Simulation summary

GGA-PBE gives SnSi2 [Fm-3m] a V/N of 23.8 Å³ per atom. SevenNet-l3i5 (machine-learned potential) gives BaSrCuO3 [Imm2] (biaxial ε∥ = -0.75%, (001) plane) a V/N of 16.2 Å³ per atom. PBE+D3(BJ) predicts that MgSnO2 [P4mm] (P = 6 GPa) has a V/N of 14.8 Å³ per atom. In the lab, Ag2S (P21/c) shows a volume of 17.97 Å³/atom (diffraction). GGA-PBEsol predicts that Ag2S [Pn-3m] has a V/N of 25.2 Å³ per atom. In the lab, CdSe (P63mc) shows a volume of 28.05 Å³/atom (diffraction). GGA-PBEsol predicts that wurtzite cadmium selenide has a V/N of 28.1 Å³ per atom. rigid-ion Morse (force field) gives Ba2TiSnO6 [Pmm2] (remark: doubtful) a V/N of 13.4 Å³ per atom. As measured, BN (F-43m) has a volume of 5.91 Å³/atom (diffraction). MACE-MPA-0+D3(BJ) (machine-learned potential) gives w-BN [P63mc] a V/N of 5.8 Å³ per atom. rev-vdW-DF2 gives Ti2Ag [I4/mmm] (-1% biaxial strain in the (001) plane) a V/N of 17.0 Å³ per atom. r²SCAN+rVV10 gives GeSSe [P3m1] a V/N of 21.4 Å³ per atom. PET-OMAD-S (machine-learned potential) predicts that AlSc2GaN4 [C2/m] has a V/N of 10.0 Å³ per atom. PET-OMat-S (machine-learned potential) gives TaTi3O8 [Cmmm] a V/N of 11.1 Å³ per atom. GGA-PBE gives Li4NbO4 [I4/m] a V/N of 11.0 Å³ per atom.